{"formula": "monoclinic HfPtS4", "sg": "P2/m, monoclinic", "case": "+1% uniaxial strain along [100]", "xc": "MACE-MPA-0+D3(BJ) (machine-learned potential)", "atomic volume [Å^3/atom]": 20.1}
{"formula": "monoclinic SnSi2O6", "sg": "C2, monoclinic", "case": "-1.5% biaxial strain in the (001) plane", "xc": "PET-OMAD-S (machine-learned potential)", "atomic volume [Å^3/atom]": 13.8}
{"formula": "orthorhombic LaGa2", "sg": "Imma, orthorhombic", "xc": "GGA-PBEsol", "atomic volume [Å^3/atom]": 22.0, "experimental value": "LaGa2 (P6/mmm): volume 23.72 Å³/atom (293 K, diffraction)"}
{"formula": "orthorhombic VTaSi2", "sg": "Pmmm, orthorhombic", "case": "at 20 GPa", "xc": "PET-OMAD-S (machine-learned potential)", "atomic volume [Å^3/atom]": 12.8}
{"formula": "tetragonal NbWO5", "sg": "I4mm, tetragonal", "case": "at 1.5 GPa", "xc": "PET-OMat-S (machine-learned potential)", "atomic volume [Å^3/atom]": 19.0}
{"formula": "B2 AuZn", "sg": "Pm-3m, cubic", "xc": "GGA-PBE", "atomic volume [Å^3/atom]": 16.1, "experimental value": "volume 15.58 Å³/atom (diffraction)"}
{"formula": "cubic Cd3MnO4", "sg": "Pm-3m, cubic", "case": "-4.5% uniaxial strain along [001]", "xc": "PET-OMat-S (machine-learned potential)", "atomic volume [Å^3/atom]": 13.1}
{"formula": "monoclinic MgHfSi2O7", "sg": "C2, monoclinic", "xc": "MACE-MPA-0 (machine-learned potential)", "atomic volume [Å^3/atom]": 11.8}